Simulation summary

Within DFT (LDA), cubic Ni1 Sb1 (F-43m) is found to have a volume of 21.3 Å³ per atom. In the lab, Ni1 Sb1 (P63/mmc) shows a volume of 17.28 Å³/atom (diffraction).
orthorhombic Ag5 Cd1 Sn2 (Pmm2) (+1% axial strain in the [100] direction) was studied in PET-MAD-S 1.6 (machine-learned potential), where its volume equals 19.5 Å³ per atom.
Within DFT (LDA), h-BN (P63/mmc) (+1.5% biaxial strain in the (0001) plane) is found to have a volume of 9.1 Å³ per atom. Experimentally, unstrained BN (P63/mmc) has a volume of 9.04 Å³/atom (diffraction).
GeSi2N4 (P21/m) (+1% uniaxial strain along [010]) was studied in DFT (PBEsol), where its volume equals 11.1 Å³ per atom.
Within DFT (PBEsol), rhombohedral As1 Sb1 Sn1 Zn1 (R3m) (-1% axial strain in the [1-100] direction) is found to have a volume of 27.6 Å³ per atom.
Within GFN1-xTB (tight binding), orthorhombic Al4 As2 P1 Sb1 (Pmm2) (under biaxial strain of +2% in the (001) plane) is found to have a volume of 22.6 Å³ per atom.
Within DFT (LDA), MgO (Fm-3m) is found to have a volume of 9.0 Å³ per atom. Experimentally, it has a volume of 9.34 Å³/atom (diffraction).
trigonal Al2 La1 O6 Y1 (P-3m1) was studied in DFT (PBE), where its volume equals 12.9 Å³ per atom.
Within RPBE, rock-salt HfN (Fm-3m) is found to have a volume of 11.9 Å³ per atom. Experiment gives it a volume of 11.53 Å³/atom (diffraction).
monoclinic Ge1 Pb2 Si5 (Cm) (-1% axial strain in the [010] direction) was studied in DFT (r2SCAN), where its volume equals 24.5 Å³ per atom.
triclinic H2 O3 Se1 (P1) (under 4 GPa pressure) was studied in PET-MAD-S 1.6+D3(BJ) (machine-learned potential), where its volume equals 9.3 Å³ per atom.
Within DFT (PBEsol), tetragonal Be2 Pt1 Ru1 (P4/mmm) (under 6 GPa pressure) is found to have a volume of 10.5 Å³ per atom.